CaCuTeF (No. 129), (001) in-plane biaxial strain of +1.5%; LDA; volume 18 Å3/atom
AgPS (Pnma), at 1.5 GPa; r2SCAN; volume 20 Å3/atom
Zr3TaC2N2 (No. 166), (0001) in-plane biaxial strain of -3%; PET-OMat-S (machine-learned potential); volume 12 Å3/atom
ordered In0.25Ga0.25Al0.5N (No. 160); PET-MAD-S 1.6 (machine-learned potential); volume 12 Å3/atom
HgIn4Sb4Se (No. 160); r2SCAN; volume 34 Å3/atom
V4Fe3W (No. 229); PBEsol; volume 12 Å3/atom
TaPt2 (No. 63), +1.5% uniaxial strain parallel to [100]; r2SCAN; volume 16 Å3/atom [lab value: unstrained TaPt2 (Cmcm): volume = 15.90 Å³/atom (diffraction)]
Ti2MoB2 (No. 127); r2SCAN; volume 11 Å3/atom
ScTiSi (No. 129); PET-OMat-S (machine-learned potential); volume 18 Å3/atom
ScZrV2Sb2 (No. 107); PET-OMAD-S (machine-learned potential); volume 19 Å3/atom
ordered AgSi0.5Sn0.5 (No. 123); SCAN+rVV10; volume 19 Å3/atom
Na3Ir3Se5S (Cm); r²SCAN+SOC; volume 20 Å3/atom